Computed values

Calculations on Pb7SnSe8 [Fm-3m] with SOGGA yield an isotropic shear modulus μ (Hill approximation) of 29.95 GPa, an E_Hill of 76.11 GPa, an elastic modulus C11 of 145.2 GPa, an elastic modulus C12 of 10.36 GPa, an elastic modulus C44 of 16.17 GPa and an isotropic Poisson ratio (VRH) of 0.271.
With PBEsol, we obtain for KBiF6 [R-3] an isotropic shear modulus μ (Hill approximation) of 6.55 GPa, an E_Hill of 16.89 GPa, an elastic modulus C11 of 24.98 GPa, an elastic modulus C12 of 11.26 GPa and an elastic modulus C13 of 5.86 GPa.
Calculations on tetragonal AgAu2InBi2 [P-4m2, tetragonal] with SevenNet-0 (machine-learned potential) yield an isotropic shear modulus μ (Hill approximation) of 5.29 GPa, an E_Hill of 15.37 GPa, an elastic modulus C11 of 65.12 GPa, an elastic modulus C12 of 49.18 GPa, an elastic modulus C13 of 51.97 GPa and an elastic modulus C33 of 60.20 GPa.
With r2SCAN, we obtain for orthorhombic K2LiP [Cmcm, orthorhombic] an isotropic shear modulus μ (Hill approximation) of 10.59 GPa, an E_Hill of 26.99 GPa, an isotropic Poisson ratio (VRH) of 0.274, an isotropic aggregate VP of 4.480 km/s and a transverse wave speed cT in a polycrystalline solid of 2.499 km/s.
Calculations on rhombohedral K2CdSnI6 [R3, rhombohedral] with PET-OMAD-S (machine-learned potential) yield an isotropic shear modulus μ (Hill approximation) of 6.22 GPa, an E_Hill of 16.86 GPa, an elastic modulus C11 of 29.72 GPa, an elastic modulus C12 of 17.06 GPa, an elastic modulus C13 of 14.22 GPa and an elastic modulus C33 of 24.95 GPa.
With PBEsol, we obtain for trigonal HfZr3Sb2As2 [P3m1, trigonal] an isotropic shear modulus μ (Hill approximation) of 63.86 GPa, an E_Hill of 162.4 GPa, an elastic modulus C11 of 168.1 GPa, an elastic modulus C12 of 81.75 GPa, an elastic modulus C13 of 96.09 GPa and an elastic modulus C33 of 186.6 GPa.
With PET-OMat-S+D3(BJ) (machine-learned potential), we obtain for tetragonal Cs2TeCl2Br4 [I4/mmm, tetragonal] an isotropic shear modulus μ (Hill approximation) of 7.04 GPa, an E_Hill of 17.73 GPa, an elastic modulus C11 of 23.68 GPa, an elastic modulus C12 of 5.62 GPa, an elastic modulus C13 of 8.13 GPa and an elastic modulus C33 of 19.53 GPa.
Calculations on rhombohedral HgMg4Te5 [R3m, rhombohedral] with PET-MAD-S 1.6 (machine-learned potential) yield an isotropic shear modulus μ (Hill approximation) of 11.56 GPa, an E_Hill of 31.31 GPa, an isotropic Poisson ratio (VRH) of 0.354, an isotropic aggregate VP of 3.354 km/s, a transverse wave speed cT in a polycrystalline solid of 1.593 km/s and a Debye temperature from elastic wave velocities of 164.5 K.
Calculations on Rb2ReF6 [P-3m1] with PBEsol yield an isotropic shear modulus μ (Hill approximation) of 12.97 GPa, an E_Hill of 33.45 GPa, an elastic modulus C11 of 47.08 GPa, an elastic modulus C12 of 18.11 GPa, an elastic modulus C13 of 17.06 GPa and an elastic modulus C33 of 40.06 GPa.
With PBEsol, we obtain for tetragonal CdTiN2 [I-42d, tetragonal] (on the lattice of ZnTiN2) an isotropic shear modulus μ (Hill approximation) of 23.17 GPa, an E_Hill of 67.63 GPa, an elastic modulus C11 of 296.6 GPa, an elastic modulus C12 of 266.1 GPa and an elastic modulus C13 of 266.9 GPa.
With PET-OMat-S (machine-learned potential), we obtain for monoclinic In2Ga3Sb5 [Cm, monoclinic] an isotropic shear modulus μ (Hill approximation) of 22.47 GPa, an E_Hill of 56.80 GPa, an isotropic Poisson ratio (VRH) of 0.264, a Vickers hardness HV from an empirical formula of 3.393 GPa, an isotropic aggregate VP of 3.619 km/s and a transverse wave speed cT in a polycrystalline solid of 2.050 km/s.
Calculations on orthorhombic uranium dibismuthide [Pnma, orthorhombic] with MACE-MPA-0 (machine-learned potential) yield an isotropic shear modulus μ (Hill approximation) of 26.46 GPa, an E_Hill of 68.80 GPa, an isotropic Poisson ratio (VRH) of 0.300, an isotropic aggregate VP of 2.770 km/s, a transverse wave speed cT in a polycrystalline solid of 1.481 km/s and a Debye temperature from elastic wave velocities of 158.3 K.
With PET-OMAD-S (machine-learned potential), we obtain for rhombohedral BeCd6Te7 [R3, rhombohedral] an isotropic shear modulus μ (Hill approximation) of 15.29 GPa, an E_Hill of 40.94 GPa, an elastic modulus C11 of 66.10 GPa, an elastic modulus C12 of 31.61 GPa, an elastic modulus C13 of 28.29 GPa and an elastic modulus C33 of 71.27 GPa.
Calculations on TiPd2Al [P63/mmc] with PET-OMAD-S (machine-learned potential) yield an isotropic shear modulus μ (Hill approximation) of 48.78 GPa, an E_Hill of 132.5 GPa, an elastic modulus C11 of 241.4 GPa, an elastic modulus C12 of 117.9 GPa, an elastic modulus C13 of 104.5 GPa and an elastic modulus C33 of 269.1 GPa.
Calculations on Ir3RuS8 [R-3] with SevenNet-0 (machine-learned potential) yield an isotropic shear modulus μ (Hill approximation) of 20.84 GPa, an E_Hill of 59.53 GPa, an elastic modulus C11 of 177.6 GPa, an elastic modulus C12 of 127.3 GPa, an elastic modulus C13 of 123.5 GPa and an elastic modulus C33 of 151.2 GPa.
In the lab, HgTe (F-43m) shows a shear modulus of 14.7 GPa and a Young's modulus of 39.4 GPa (290 K, Hill average from single-crystal stiffnesses). With PET-OMat-S+D3(BJ) (machine-learned potential), we obtain for wurtzite mercuric telluride [P6_3mc, hexagonal] an isotropic shear modulus μ (Hill approximation) of 12.96 GPa, an E_Hill of 35.17 GPa, an elastic modulus C11 of 58.92 GPa, an elastic modulus C12 of 35.25 GPa, an elastic modulus C13 of 27.28 GPa and an elastic modulus C33 of 70.75 GPa.
With MACE-MPA-0 (machine-learned potential), we obtain for orthorhombic TiFe6Ge6 [Immm, orthorhombic] an isotropic shear modulus μ (Hill approximation) of 87.96 GPa, an E_Hill of 220.1 GPa, an isotropic Poisson ratio (VRH) of 0.251, an isotropic aggregate VP of 5.846 km/s, a transverse wave speed cT in a polycrystalline solid of 3.369 km/s and a Debye temperature from elastic wave velocities of 467.8 K.
Calculations on tetragonal MnNi6Zn [P4/mmm, tetragonal] with SevenNet-l3i5 (machine-learned potential) yield an isotropic shear modulus μ (Hill approximation) of 69.95 GPa, an E_Hill of 179.8 GPa, an elastic modulus C11 of 191.3 GPa, an elastic modulus C12 of 104.7 GPa, an elastic modulus C13 of 116.3 GPa and an elastic modulus C33 of 196.7 GPa.
With PET-OMAD-S (machine-learned potential), we obtain for monoclinic Cu3AgCd2Si2Se8 [C2, monoclinic] an isotropic shear modulus μ (Hill approximation) of 21.78 GPa, an E_Hill of 58.63 GPa, an isotropic Poisson ratio (VRH) of 0.346, an isotropic aggregate VP of 4.076 km/s, a transverse wave speed cT in a polycrystalline solid of 1.980 km/s and a Debye temperature from elastic wave velocities of 234.2 K.
Calculations on monoclinic Rb2MgZn2S4 [C2/m, monoclinic] with SevenNet-0 (machine-learned potential) yield an isotropic shear modulus μ (Hill approximation) of 15.26 GPa, an E_Hill of 39.17 GPa, an isotropic Poisson ratio (VRH) of 0.283, an isotropic aggregate VP of 3.831 km/s, a transverse wave speed cT in a polycrystalline solid of 2.107 km/s and a Debye temperature from elastic wave velocities of 241.2 K.
Calculations on trigonal TiMo2S8 [P-3m1, trigonal] with GFN1-xTB (tight binding) yield an isotropic shear modulus μ (Hill approximation) of 19.65 GPa, an E_Hill of 49.29 GPa, an elastic modulus C11 of 89.83 GPa, an elastic modulus C12 of 48.99 GPa and an elastic modulus C13 of 20.11 GPa.
Calculations on tetragonal Zr2CrAu [P4/mmm, tetragonal] (on the lattice of Zr2MoAu) with MACE-MPA-0 (machine-learned potential) yield an isotropic shear modulus μ (Hill approximation) of 25.28 GPa, an E_Hill of 68.78 GPa, an elastic modulus C11 of 120.6 GPa, an elastic modulus C12 of 68.32 GPa, an elastic modulus C13 of 70.37 GPa and an elastic modulus C33 of 89.72 GPa.
With PBEsol, we obtain for orthorhombic Au2Se [Cmcm, orthorhombic] an isotropic shear modulus μ (Hill approximation) of 12.38 GPa, an E_Hill of 34.13 GPa, an isotropic Poisson ratio (VRH) of 0.379, an isotropic aggregate VP of 2.316 km/s, a transverse wave speed cT in a polycrystalline solid of 1.023 km/s and a Debye temperature from elastic wave velocities of 122.5 K.
Calculations on cubic LiVPtHg [F-43m, cubic] (on the lattice of LiVPtZn) with PBEsol yield an isotropic shear modulus μ (Hill approximation) of 50.29 GPa, an E_Hill of 142.0 GPa, an elastic modulus C11 of 287.8 GPa, an elastic modulus C12 of 257.1 GPa and an elastic modulus C44 of 105.0 GPa.
With r2SCAN, we obtain for Cd3Mg2S3Te2 [I-4m2] an isotropic shear modulus μ (Hill approximation) of 16.17 GPa, an E_Hill of 43.82 GPa, an elastic modulus C11 of 79.99 GPa, an elastic modulus C12 of 30.68 GPa and an elastic modulus C13 of 44.06 GPa.
Calculations on monoclinic MgVI4 [P2/m, monoclinic] with rev-vdW-DF2 yield an isotropic shear modulus μ (Hill approximation) of 11.50 GPa, an E_Hill of 28.83 GPa, a maximum site-projected spin moment of 2.604 μ_B and an isotropic Poisson ratio (VRH) of 0.254.
Calculations on triclinic ZnPb4S4Se [P1, triclinic] with PET-OMat-S (machine-learned potential) yield an isotropic shear modulus μ (Hill approximation) of 18.78 GPa, an E_Hill of 46.76 GPa, an isotropic Poisson ratio (VRH) of 0.245, an isotropic aggregate VP of 2.855 km/s, a transverse wave speed cT in a polycrystalline solid of 1.659 km/s and a Debye temperature from elastic wave velocities of 183.1 K.
Calculations on orthorhombic GeN [Pnnm, orthorhombic] with MACE-MPA-0 (machine-learned potential) yield an isotropic shear modulus μ (Hill approximation) of 40.60 GPa, an E_Hill of 105.5 GPa, an isotropic Poisson ratio (VRH) of 0.299, an isotropic aggregate VP of 5.531 km/s, a transverse wave speed cT in a polycrystalline solid of 2.962 km/s and a Debye temperature from elastic wave velocities of 394.6 K.
Calculations on LaIn2BiTe4 [P2/m] with N12 yield an isotropic shear modulus μ (Hill approximation) of 15.21 GPa, an E_Hill of 38.55 GPa, an isotropic Poisson ratio (VRH) of 0.268, an isotropic aggregate VP of 2.728 km/s, a transverse wave speed cT in a polycrystalline solid of 1.537 km/s and a Debye temperature from elastic wave velocities of 155.5 K.
Calculations on orthorhombic Ag7In [Pmmm, orthorhombic] (on the lattice of Ag7Al) with PET-OMAD-S (machine-learned potential) yield an isotropic shear modulus μ (Hill approximation) of 42.06 GPa, an E_Hill of 114.2 GPa, an isotropic Poisson ratio (VRH) of 0.357, an isotropic aggregate VP of 4.150 km/s, a transverse wave speed cT in a polycrystalline solid of 1.957 km/s and a Debye temperature from elastic wave velocities of 257.9 K.
Calculations on Cs2MgSnSe4 [I-42m] with r2SCAN yield an isotropic shear modulus μ (Hill approximation) of 11.60 GPa, an E_Hill of 29.34 GPa, an elastic modulus C11 of 36.67 GPa, an elastic modulus C12 of 9.50 GPa and an elastic modulus C13 of 7.13 GPa.
Calculations on tetragonal Pd8Al [I4/mmm, tetragonal] with EAM (force field) yield an isotropic shear modulus μ (Hill approximation) of 45.50 GPa, an E_Hill of 125.4 GPa, an elastic modulus C11 of 246.4 GPa, an elastic modulus C12 of 116.0 GPa, an elastic modulus C13 of 153.4 GPa and an elastic modulus C33 of 207.6 GPa.